First-principles data

brucite H2MgO2 (P-3m1), sheet, 1 layer
functional: HSE06@PBE
ionization energy: 5.9 eV

monoclinic BiSbTe3 (#11), two-dimensional (2D) nanosheet, 2 layers
functional: PBE+D3(BJ)
ionization energy: 4.8 eV

GaAl2N3, (010) film, about 14 Å thick ({110} on the underlying cubic axes)
functional: HSE06@PBE
ionization energy: 6.6 eV

greenockite (cadmium sulfide), (10-10) face, 14.6 Å film
functional: revPBE
ionization energy: 5.9 eV
measured: CdS (P63mc): ionisation energy 7.26 eV (photoemission)

orthorhombic CsCNO(100) (#62), 3.9 Å film
functional: DFT-PBE
ionization energy: 5.7 eV

t-zirconia(100), 5.4 Å film
functional: HSE06@PBE
ionization energy: 6.1 eV

rhombohedral WSTe (#160), two-dimensional (2D) nanosheet, 1 layer
functional: DFT-PBE
remark: doubtful
ionization energy: 5.8 eV

tetragonal SnPbO2 (#129), two-dimensional (2D) nanosheet, 2 layers
functional: PBE+D3(BJ)
ionization energy: 5.3 eV

aluminum antimonide(110), 13.2 Å film
functional: DFT-PBE
ionization energy: 4.8 eV
measured: ionisation energy 5.22 eV ((110) face)

rhombohedral bismuth selenide (#166), two-dimensional (2D) nanosheet, 2 layers
functional: DFT (LDA)
ionization energy: 5.9 eV

corundum-type rhodium(III) oxide(0001), 7.0 Å film
functional: DFT-PBE
ionization energy: 4.9 eV

monoclinic AlInS3 (#8), two-dimensional (2D) nanosheet, 3 layers
functional: PBE+D3(BJ)
remark: doubtful
ionization energy: 6.5 eV

Ga3PAs2 (Imm2), (100) surface, 5.9 Å film
functional: DFT-PBEsol
ionization energy: 5.1 eV

silicon(111), 12.6 Å film, hydrogen-capped
functional: rSCAN
ionization energy: 4.9 eV

rhombohedral Al2In3P2As3(11-20) (#160), 4.1 Å film
functional: DFT (r2SCAN)
ionization energy: 5.7 eV

cubic barium yttrium tantalate(110) (#225), 12.0 Å film
functional: DFT (r2SCAN)
ionization energy: 5.4 eV

rhombohedral Al2Ga3P5(11-20) (#160), 3.9 Å film
functional: DFT-PBEsol
ionization energy: 5.8 eV

monoclinic NiFeB2(010) (#11), 7.5 Å film
functional: DFT-PBEsol
remark: doubtful
ionization energy: 5.4 eV

monoclinic SnGeSe2 (#11), two-dimensional (2D) nanosheet, 3 layers
functional: SCAN
remark: doubtful
ionization energy: 4.4 eV

Sn2Ge2TeSe3, sheet
functional: DFT (r2SCAN)
remark: doubtful
ionization energy: 4.1 eV

w-boron nitride(11-20) (#186), 7.7 Å film
functional: HSEsol
ionization energy: 7.6 eV

tetragonal HfZrO4(100) (#119), 4.0 Å film
functional: revPBE
ionization energy: 7.1 eV

cubic magnesium stannide(111), 15.6 Å film
functional: DFT-PBEsol
ionization energy: 3.4 eV

α-gallium oxide(0001) (#167), 6.7 Å film
functional: HSE06@PBE
ionization energy: 8.5 eV

α-cesium chloride(110) (#221), 11.5 Å film
functional: revTPSS
ionization energy: 5.5 eV
measured: CsCl (Pm-3m): ionisation energy 7.71 eV (photoelectric threshold)

alpha-cristobalite GeO2 (P41212), (001) surface, 7.3 Å film
functional: HSE06@PBE
ionization energy: 9.5 eV

trigonal SnGeSi(11-20) (#156), 6.2 Å film, hydrogen-capped
functional: DFT-PBEsol
ionization energy: 4.7 eV

lead sulfide, thin (001)-oriented layer, about 15 Å thick
functional: DFT-PBE
ionization energy: 4.0 eV

PtZrHfS6, neutral antisite sulfur on the platinum sublattice (SPt) in a sheet, 36-atom cell
functional: DFT-PBE
remark: doubtful
ionization energy: 6.4 eV

silica, thin (100)-oriented layer, about 8 Å thick
functional: DFT-PBEsol
ionization energy: 8.0 eV

tetragonal stannous fluoride(001) (#92), 10.6 Å film
functional: DFT-PBEsol
ionization energy: 5.6 eV

hexagonal ZnMgSe2(10-10) (#186), 3.6 Å film
functional: DFT (LDA)
ionization energy: 6.0 eV